## TaSbO5 (P4/nmm)
MACE-MPA-0 (machine-learned potential) results
isotropic shear modulus μ (Hill approximation): 41.69 GPa
Hill Young's modulus EH: 111.9 GPa
single-crystal elastic constant C11: 176.2 GPa
single-crystal elastic constant C12: 110.8 GPa
single-crystal elastic constant C13: 82.29 GPa
single-crystal elastic constant C33: 167.6 GPa

## SrZrN₂ (R3̄m)
GGA-PBEsol results
remark: without LO-TO splitting
highest phonon wavenumber at q = 0 (without LO–TO splitting): 586 cm^-1

## alpha-GeTe (R3m), at 2 GPa
r²SCAN results
volume per atom: 26 Å3/atom
expt.: GeTe (Fm-3m) at ambient pressure: volume = 27.16 Å³/atom (diffraction)

## ordered Si₀.₅Sn₀.₅ (P6₃mc)
LDA results
remark: without LO-TO splitting
highest phonon wavenumber at q = 0 (without LO–TO splitting): 360 cm^-1

## HfZrTiTeSe₅ (P1)
r²SCAN results
remark: doubtful: it includes the strain energy of another functional's geometry
formation energy per atom: -1.4 eV atom⁻¹

## ordered Sn₀.₂Ge₀.₁Si₀.₇ (R3m)
PET-OMAD-S (machine-learned potential) results
B0: 71 GPa

## MgCd2ZnSO3 (Pm), +1.6% uniaxial strain along [010], other dimensions held
r²SCAN results
calculated Eg: 1.0 eV

## CdInSbTe (R3m)
HSE06 results
volume per atom: 35 Å3/atom